Computed values

r2SCAN run on tetragonal lanthanum oxide chloride in P4/nmm, no. 129 finished: volume = 19.6 Å³/atom; vs lab value: volume 19.47 Å³/atom (293 K, diffraction)